rev-vdW-DF2 predicts that CuSn$_{2}$ (Cmmm) has a density of electronic states g(E) within roughly 0.2 eV on either side of the Fermi level of 0.440 states/eV per atom. GGA-PBEsol gives Mg$_{2}$Zn$_{3}$S$_{4}$Se (R3m) an elastic constant C$_{13}$ of 42.84 GPa, an elastic constant C$_{33}$ of 113.5 GPa, an elastic constant C$_{44}$ of 20.19 GPa, a Poisson's ratio (Voigt–Reuss–Hill average) of 0.334, a polycrystalline longitudinal elastic wave velocity v$_{l}$ of 5.278 km s⁻¹ and a transverse acoustic velocity v$_{T}$ in polycrystalline form of 2.633 km s⁻¹. PET-MAD-S 1.6 (machine-learned potential) gives TiSi (titanium monosilicide) (Cmmm) (-2.4% axial strain along [001] at fixed cross-section) a strain energy of 7.514 meV atom⁻¹ and an axial stress under uniaxial loading (tensile positive) of -7.112 GPa. GGA-PBEsol gives HfTiGeSi$_{3}$ (C2) (-0.5% uniaxial deformation along [100]) a density of electronic states g(E) within roughly 0.2 eV on either side of the Fermi level of 0.346 states/eV per atom, a strain energy of 0.289 meV atom⁻¹ and an axial stress under uniaxial loading (tensile positive) of -1.356 GPa. GGA-PBEsol gives C1 Nd1 Rh3 (Pm-3m) (ε_biax = -1.5% in the (001) plane) (remark: doubtful) a density of electronic states g(E) within roughly 0.2 eV on either side of the Fermi level of 0.171 states/eV per atom. PET-OMAD-S (machine-learned potential) gives TaMo$_{3}$N$_{4}$ (C2/m) a wavenumber of the lowest-lying optical phonon at the Brillouin zone centre (negative if imaginary) of 117.2 cm-1. PET-OMat-S (machine-learned potential) gives CoF2 (P42/mnm) a volume per atom of 12.1 Å³ per atom. Experiment gives it a volume of 11.69 Å³/atom (diffraction). PBEsol+D3 predicts that Ga$_{2}$TeSe (P3m1) has a calculated band gap of 0.29 eV. In experiments on GaTe0.5Se0.5 (alloy, monoclinic, C2/m), the band gap is 1.8 eV (nanostructure, photoluminescence).